{"compound": "trigonal HfCrO₂", "space_group": "No. 150", "method": "LAK", "magnetic moment per atom [μB per atom]": 0.6}
{"compound": "orthorhombic Co₂NiSi₆", "space_group": "No. 71", "method": "PBEsol", "heat of formation [eV per atom]": -0.6}
{"compound": "LiGaSSe", "system": "2D sheet, cell parameters taken from InGaSSe", "method": "PBE", "average nearest-neighbor distance ⟨dNN⟩ [angstrom]": 2.461, "thickness t measured between outermost atomic centres [angstrom]": 4.158, "average nearest-neighbor distance at the 4-coordinate Li site [angstrom]": 2.553}
{"compound": "tetragonal Hf₂PtNiGe₂", "space_group": "No. 115", "method": "r2SCAN", "average volume per atom [Å³/atom]": 18}
{"compound": "rock-salt LaTe", "space_group": "No. 225", "system": "biaxially strained by -1.5% in the (110) plane", "measured": "unstrained LaTe (NaCl type, Fm-3m): band gap = 0 eV (a metal, no gap)", "method": "PBEsol", "computed E_gap [eV]": 0.0}
{"compound": "hexagonal CoSe", "space_group": "No. 194", "method": "PET-OMat-S (machine-learned potential)", "frequency of the lowest Γ-point optical mode (negative values denote imaginary frequencies) [cm⁻¹]": 84.36}
{"compound": "CuMnAs", "space_group": "Pmm2", "system": "-0.5% biaxial strain in the (001) plane", "measured": "CuMnAs (Pnma): ordered moment = 4.3 μB (for Mn, give or take 0.2, at 6 K, by neutron diffraction, on a single crystal of Cu₀.₉₈Mn₀.₉₆As)", "method": "PBEsol", "D(E) averaged from about 0.2 eV below to about 0.2 eV above EF [states/eV per atom]": 0.642, "spin polarisation near the Fermi level [%]": 11.44, "maximum site-projected spin moment [Bohr magnetons]": 3.179, "ΔE vs. the undeformed cell [meV per atom]": 0.508, "average of the two in-plane principal stresses (tension taken as positive) [GPa]": -0.964}
{"compound": "tetragonal Tl₂SiBrI₅", "space_group": "No. 107", "method": "r2SCAN", "electron effective mass [m0]": 0.23}